Computed values

When Ga4Si2SeS [I-4] is calculated with r2SCAN, the volume per atom is 22.3 Å³/atom.

When Sc₄InSnC₂ (scandium indium tin carbide) [No. 187] is calculated with SevenNet-0 (machine-learned potential), the volume per atom is 18.7 Å³/atom.

We ran r2SCAN on LaAu₂ZnGa₂ intermetallic [No. 164] and found that its volume per atom is 20.0 Å³/atom.

We ran PET-OMat-S (machine-learned potential) on ZnVO₃ (zinc vanadium oxide) [No. 63] and found that its volume per atom is 14.6 Å³/atom.

We ran r2SCAN on Hf₂PdAu₃ intermetallic [No. 99] and found that its volume per atom is 17.9 Å³/atom.

We ran PBEsol on Ti₂Ta₅ intermetallic [No. 139] and found that its volume per atom is 17.3 Å³/atom.

We ran SevenNet-0 (machine-learned potential) on Ti₄Al₃ intermetallic [No. 65] and found that its volume per atom is 16.7 Å³/atom.

We ran r2SCAN on La₈SiGe₇ [No. 8] and found that its volume per atom is 27.0 Å³/atom.

We ran r2SCAN on PtSe [Fm-3m] and found that its volume per atom is 18.1 Å³/atom.

When AgNbSe3 [Cmcm] is calculated with r2SCAN, the volume per atom is 21.4 Å³/atom.

When AgAuSn₂Sb₂ (silver gold tin antimonide) [No. 115] is calculated with optB88-vdW, the volume per atom is 27.4 Å³/atom.

We ran r2SCAN on Ti₃Mo₃Ge₂Si [No. 189] and found that its volume per atom is 15.4 Å³/atom.

We ran PBEsol on HgTe (mercury telluride) [No. 5] and found that its volume per atom is 29.9 Å³/atom. Experiment gives HgTe (F-43m) a volume of 33.70 Å³/atom (diffraction).

When In3SbTe2 [P-3m1] is calculated with PET-OMat-S (machine-learned potential), the volume per atom is 30.4 Å³/atom.

When LuSc3Ge4 [Cm] is calculated with PBEsol, the volume per atom is 19.1 Å³/atom.

We ran MACE-MPA-0 (machine-learned potential) on MgHf₂Zr₂N₅ (magnesium hafnium zirconium nitride) [No. 8] and found that its volume per atom is 11.6 Å³/atom.